DFT (PBEsol) predicts that the L10 iron platinum (101) surface in P4/mmm (6.5 Å thick film) has a work function φ of 5.1 eV.
DFT (PBEsol) gives a thin (110)-oriented layer of gold (Au) (~13 Å thick, outermost Au replaced by Pt) a work function φ of 5.3 eV.
revPBE predicts that the BiPbRh (010) surface in Ima2 (13.4 Å thick film) has a work function φ of 3.6 eV.
DFT (PBEsol) gives the Ni<sub>3</sub>Sn (100) surface in Pmmn (4.2 Å thick film) a work function φ of 4.8 eV.
vdW-DF-cx predicts that the (0001) surface of ScSn3 in P63/mmc (5.6 Å film) has a work function φ of 4.1 eV.
DFT (PBE) gives the rock-salt zirconium nitride (001) surface in Fm-3m (13.8 Å thick film) a work function φ of 2.3 eV. Experiment gives ZrN (Fm-3m) a work function of 3.9 eV.
r2SCAN meta-GGA predicts that the CNTaTi (11-20) surface in R3m (9.2 Å thick film) has a work function φ of 3.5 eV.
DFT (PBEsol) predicts that the Al<sub>3</sub>CuNiPt (110) surface in P4mm (4.2 Å thick film) has a work function φ of 4.8 eV.
revPBE predicts that Sb substituting for Ge in a sheet of GeSe (1 in 16) has a work function φ of 3.3 eV.
DFT (PBE) gives the (001) surface of nickel monoaluminide (NiAl) in Pmmn (15.3 Å thick film) a work function φ of 3.9 eV. In experiments on NiAl (CsCl structure (B2), Pm-3m), the work function is 4.81 eV ((110) face, photoemission low-energy cutoff).
DFT (PBE) gives the (010) surface of Pt6STe5 in Cm (17.5 Å film) a work function φ of 4.7 eV.
vdW-DF-C09 predicts that the L11 CuPt (10-10) surface in R-3m (3.9 Å thick film) has a work function φ of 5.5 eV.